Computed values

Q: What does r2SCAN+rVV10 give for monoclinic Co2SbAsS2 in P2_1?
A: The calculated band gap is 0.76 eV.

Q: What does DFT-r2SCAN give for cubic ordered Mg0.75Hg0.25S in P-43m (under 3 GPa)?
A: The lowest optical phonon at the zone centre (negative if imaginary) is 50.40 cm⁻¹, the mean lattice thermal conductivity at 300 K is 4.602 W/(m K) and the mean lattice thermal conductivity at 300 K with a single isotope of each element is 4.686 W/(m K).

Q: What does Hartree-Fock give for tetragonal Sr2CrTaO6 in I4/m (remark: not the ground state)?
A: The largest spin moment on one atom is 2.734 μB.

Task: estimate the MN15-L result for orthorhombic LaTaO4 in Cmc2_1 (uniaxial strain ε = +2% along [010]).
Answer: calculated smallest direct gap 4.422 eV

Task: estimate the DFT-PBEsol result for Pt2RhCu3 in P4/mmm.
Answer: net magnetic moment 0.12 μB/atom

Q: What does DFT-r2SCAN give for orthorhombic ordered ZnSe0.4S0.4Te0.2 in Imm2?
A: The mean electronic relative permittivity is 6.353 and the long-wavelength refractive index (mean over directions) is 2.521.

Q: What does DFT-PBEsol give for hexagonal Ti2Zn in P6_3/mmc?
A: The volume is 15.5 Å³/atom.

Task: estimate the PET-OMat-S (machine-learned potential) result for rhombohedral BaZnInSn in R3m.
Answer: lowest optical phonon at the zone centre (negative if imaginary) 53.58 cm⁻¹

Experiment gives unstrained ZnSnAs2 (I-42d) a band gap of 0.7 eV.
Task: estimate the DFT-HSE06 result for chalcopyrite ZnSnAs2 in I-42d (-1% biaxial strain in the (001) plane).
Answer: calculated smallest direct gap 0.683 eV, energy relative to the unstrained cell 1.567 meV/atom and mean in-plane stress, positive in tension -0.986 GPa

Task: estimate the DFT-PBEsol result for trigonal ZrNbMoN3 in P-3m1.
Answer: lowest optical phonon at the zone centre (negative if imaginary) 71.25 cm⁻¹, resistivity from phonons at 300 K (in the basal plane) 48.20 μΩ cm, resistivity from phonons at 300 K (along c) 92.66 μΩ cm, electron-phonon coupling constant λ 0.879 and electrons' mean free path at 300 K 2.662 nm

Q: What does PBEsol+DMFT give for tetragonal Sc3RuAg2 in P4/mmm?
A: The calculated band gap is 0.00 eV.

In the lab, Si (Fd-3m) at ambient pressure shows a smallest direct gap of 3.3 eV (298 K).
Task: estimate the r2SCAN0 result for Si in P21/m (at 6 GPa).
Answer: calculated smallest direct gap 1.519 eV

Q: What does DFT-r2SCAN give for CrSe2 in Pa-3 (on the lattice of CrS2)?
A: The mean distance to the nearest neighbour is 2.383 Å and the mean distance from the Se site to its 4 nearest neighbours is 2.439 Å.

Task: estimate the DFT-PBEsol result for trigonal ordered Al0.5Ga1.5NAs in P3m1.
Answer: formation energy -0.14 eV/atom

Task: estimate the DFT-HSE06 result for monoclinic Sc2InAl3N6 in Pm.
Answer: calculated band gap 2.64 eV

Task: estimate the PET-MAD-S 1.6 (machine-learned potential) result for hexagonal ZrAuZn4 in P6/mmm.
Answer: volume 15.8 Å³/atom

Task: estimate the MACE-MPA-0 (machine-learned potential) result for tetragonal Ta2Pb in I4/mmm.
Answer: lowest optical phonon at the zone centre (negative if imaginary) 101.5 cm⁻¹

Task: estimate the mBEEF result for Mg2Zn3S4Te in R3m (remark: doubtful: it includes the strain energy of another functional's geometry).
Answer: formation energy -0.99 eV/atom

Task: estimate the r2SCAN+SOC result for In3AlSbAs3 in Pm.
Answer: formation energy -0.38 eV/atom

In experiments on unstrained SrCo2Si2 (I4/mmm), a = 3.974 Å (powder X-ray diffraction).
Q: What does DFT-r2SCAN give for ThCr2Si2-type SrCo2Si2 in I4/mmm (+1% biaxial strain in the (001) plane)?
A: The lattice constant a is 3.943 Å, the lattice constant c is 10.71 Å, the density is 5.221 g/cm³, the mean distance to the nearest neighbour is 2.444 Å, the shortest distance from Sr to its first shell of neighbours is 3.207 Å and the longest distance from Sr to its first shell of neighbours is 3.324 Å.

Task: estimate the r2SCAN+D3(BJ) result for rhombohedral PbBrI in R-3m (under 1 GPa) (remark: without LO-TO splitting).
Answer: highest zone-center phonon frequency 141 cm-1

Task: estimate the DFT (LDA) result for hexagonal ZrTe in P-6m2 (uniaxial strain ε = +1.5% along [11-20]) (remark: without LO-TO splitting).
Answer: highest zone-center phonon frequency 215 cm-1

Q: What does DFT-r2SCAN give for D019 Ti3Al (remark: without LO-TO splitting)?
A: The highest zone-center phonon frequency is 320 cm-1.

Q: What does DFT-HSE06 give for hexagonal SrAg5 in P6/mmm (+1.5% isotropic strain within the (11-20) plane) (remark: without LO-TO splitting)?
A: The highest zone-center phonon frequency is 173 cm-1.